[mTASK] hexagonal Sc3Pt2Ga3 [No. 189]: DOS within ~0.2 eV of E_F = 0.464 states/eV per atom
[DFT (PBEsol)] Ba2Sr6Ca [C2/m], (110) surface, 10.8 Å film: DOS within ~0.2 eV of E_F = 1.558 states/eV per atom
[GAM] TiTaAlN [P-6m2], (11-20) surface, 7.5 Å film: DOS within ~0.2 eV of E_F = 0.704 states/eV per atom
[MS-B86bl] LaAg4Al2 [I4/mmm], (100) surface, 10.4 Å film (remark: doubtful): DOS within ~0.2 eV of E_F = 0.501 states/eV per atom
[HISS] orthorhombic Cu2ZnAl2(100) slab [No. 59], 8.1 Å film: DOS within ~0.2 eV of E_F = 0.283 states/eV per atom
[BEEF-vdW] orthorhombic SrCa5Zn6(100) slab [No. 65], 7.8 Å film: DOS within ~0.2 eV of E_F = 0.941 states/eV per atom
[r2SCAN+SOC] PtCu [I41/amd], (001) surface, 9.5 Å film: DOS within ~0.2 eV of E_F = 1.114 states/eV per atom
[N12] tetragonal TaNbIn(100) slab [No. 107], 5.2 Å film: DOS within ~0.2 eV of E_F = 1.028 states/eV per atom
[r2SCAN meta-GGA] orthorhombic TiCoP(010) slab [No. 62], 5.3 Å film: DOS within ~0.2 eV of E_F = 0.837 states/eV per atom
[PBEsol+SOC] PuBi [Fm-3m] (remark: not the ground state): DOS within ~0.2 eV of E_F = 3.671 states/eV per atom, largest atomic spin magnetic moment = 4.729 μB, magnitude of the largest atomic orbital magnetic moment = 2.993 μB [experimental value: ordered moment = 0.5 μB (for Pu)]
[DFT-LDA] tetragonal TiNb2(101) slab [No. 139], 12.4 Å film: DOS within ~0.2 eV of E_F = 1.259 states/eV per atom
[DFT-LDA] hexagonal ZrRh3Ge2(10-10) slab [No. 194], 7.3 Å film: DOS within ~0.2 eV of E_F = 0.674 states/eV per atom
[DFT (PBEsol)] Sr3Pd2Ge4, film, in (110) orientation,, about 8 Å thick (on the ordered crystal's own axes), with Cu for the outermost Pd: DOS within ~0.2 eV of E_F = 0.578 states/eV per atom
[DFT (PBEsol)] hexagonal Sc3Ru2PdIn3(10-10) slab [No. 189], 6.6 Å film: DOS within ~0.2 eV of E_F = 0.775 states/eV per atom
[r2SCAN+SOC] W2Mo13 [P-1], (110) surface, 8.4 Å film (remark: doubtful: a label or description may not fit the structure that was computed): DOS within ~0.2 eV of E_F = 0.789 states/eV per atom
[DFT (PBEsol)] CaCu4Zn4, film, in (101) orientation,, about 11 Å thick (on the ordered crystal's own axes), with Au for the outermost Cu: DOS within ~0.2 eV of E_F = 0.432 states/eV per atom